| Formula | Symmetry | measured | Method | Heat of formation [eV/atom] |
|---|---|---|---|---|
| Tl$_{3}$Fe$_{2}$Cl$_{8}$ | #2 | - | r2SCAN+U+rVV10 | -1.1 |
| BaPdO$_{2}$ | #123 | - | r2SCAN | -1.8 |
| Zn$_{2}$In$_{2}$O$_{5}$ | #194 | - | r2SCAN | -1.7 |
| V$_{3}$PdAg | #107 | - | r2SCAN | -0.1 |
| SrGeOS | #57 | - | r2SCAN | -1.8 |
| WCrFe | #74 | - | r2SCAN | 0.2 |
| RaCe2FeS5 | I4/mcm | - | r2SCAN | -2.0 |
| PbPuRuO6 | P-31c | - | r2SCAN | -1.9 |
| MgAg$_{3}$Al$_{2}$ | #194 | - | r2SCAN | -0.1 |
| LiPbSb | #129 | - | r2SCAN+rVV10 | -0.4 |
| Pd$_{8}$Cu$_{3}$ | #12 | - | r2SCAN | -0.1 |
| Zn$_{2}$Al$_{3}$ | #12 | - | r2SCAN | 0.1 |
| Ac$_{4}$RhPtBr$_{2}$ | #10 | - | r2SCAN+rVV10 | -1.4 |
| L12 TiPd3 | Pm-3m | TiPd3 (P63/mmc): formation enthalpy -260 kJ/mol, or -0.6737 eV/atom (powder, direct synthesis calorimetry) | r2SCAN | -0.6 |
| KYGa$_{2}$I$_{6}$ | #146 | - | r2SCAN+rVV10 | -1.1 |
| Zr5NbC6 | C2/m | - | r2SCAN | -1.0 |
| InTi$_{5}$S$_{8}$ | #12 | - | r2SCAN | -1.5 |
| Ba$_{2}$SrAs$_{2}$ | #164 | - | r2SCAN+rVV10 | -1.3 |
| Cu$_{2}$NiAsO$_{6}$ | #15 | - | r2SCAN+U | -1.0 |
| Ga2GeO4F2 | Pnma | - | r2SCAN | -2.3 |
| InTiSe$_{2}$ | #166 | - | r2SCAN | -1.0 |
| UY3Li4Te8 | R-3m | - | r2SCAN+rVV10 | -1.4 |
| LaPtO$_{3}$ | #11 | - | r2SCAN | -2.1 |
| CsZnUS$_{3}$ | #63 | - | r2SCAN+rVV10 | -1.5 |
| KCu$_{3}$F$_{8}$ | #12 | - | r2SCAN | -2.0 |
| Co2NaF6 | C2/m | - | r2SCAN+U | -2.4 |
| ZrPdAuZn | #216 | - | r2SCAN | -0.6 |
| CoNi$_{12}$Al$_{3}$ | #123 | - | r2SCAN | -0.3 |
| Na5Ca2Al(PO4)4 | Cc | - | r2SCAN | -2.7 |
| C15H12F3N3 | P-1 | - | r2SCAN+rVV10 | -0.2 |
| Y$_{2}$MgIr$_{3}$Si$_{4}$ | #115 | - | r2SCAN | -0.9 |
| VCoGa | #189 | - | r2SCAN | -0.2 |